Cu2MnAl Heusler alloy (Fm-3m): theory against experiment

C11. Calculations give 153 GPa with r2SCAN. In the lab it is 136.1 GPa (300 K, sound velocities).

Resistivity at 300 K. Calculations give 6.43 μΩ cm with phonons alone in PBEsol, with the spins held in order, at 300 K and 6.4 μΩ cm with PBEsol. In the lab it is 7 μΩ cm (Heusler).

Shear modulus. Calculations give 54 GPa with r2SCAN and 50 GPa with PBEsol. In the lab it is 50.9 GPa (300 K, Hill average of the elastic constants measured by Michelutti et al.).

Density. Calculations give 6.65 g/cm³ with PBE, 6.959 g/cm³ with PBEsol and 6.74 g/cm³ with r2SCAN. In the lab it is 6.55 g/cm³ (bcc, 298 K) and 6.6 g/cm³ (β, ordered Heusler, calculated from X-ray structure).

Poisson's ratio. Calculations give 0.32 with r2SCAN. Measurements give 0.3 (300 K, Hill average of the elastic constants measured by Michelutti et al.).

C12. Calculations give 121 GPa with r2SCAN. In the lab it is 96.8 GPa (300 K, sound velocities) and 97.3 GPa (bcc, 298 K).

Net moment. Calculations give 0.882 μB/atom with revTPSS, 0.858 μB/atom with rVV10, 0.875 μB/atom with PBE, 0.865 μB/atom with rev-vdW-DF2, 0.94 μB/atom with SCAN, 0.915 μB/atom with MS2, 0.865 μB/atom with vdW-DF-cx, 0.855 μB/atom with PBEsol, 0.9 μB/atom with RPBE, 0.863 μB/atom with vdW-DF3-opt2, 0.814 μB/atom with LDA, 0.945 μB/atom with r2SCAN, 1.028 μB/atom with PBE0 and 0.943 μB/atom with r2SCAN+rVV10. Measurements give 1 μB (saturation moment per atom, L2_1 (Heusler), approximate, per Mn atom, fully ordered, extrapolated to 0 K), 0.9 μB/atom (roughly, at 4 K, by vibrating-sample magnetometry, on single crystals) and 1.03 μB (saturation moment per atom, Heusler, 0 K).

Lattice constant a. Calculations give 5.897 Å with HSE06+D3, 5.845 Å with PBEsol, 5.868 Å with r2SCAN+D3, 5.942 Å with rVV10, 5.762 Å with LDA, 5.809 Å with revPBE+D3, 6.017 Å with HSE06, 5.945 Å with HSEsol, 5.854 Å with revTPSS, 6.011 Å with PBE0, 5.907 Å with r2SCAN, 5.931 Å with PBE, 5.897 Å with rev-vdW-DF2 and 6.016 Å with BLYP. Measurements give 5.937 Å (L2_1 Heusler), 5.968 Å (β', D0_3), 5.95 Å (L21, 298 K) and 5.949 Å.

C44. Calculations give 113 GPa with r2SCAN. Measurements give 94 GPa (bcc, 298 K) and 94.1 GPa (300 K, sound velocities).

Bulk modulus. Calculations give 131 GPa with r2SCAN and 144 GPa with PBEsol. Experiment gives 109.9 GPa (300 K, from the elastic constants measured by Michelutti et al.).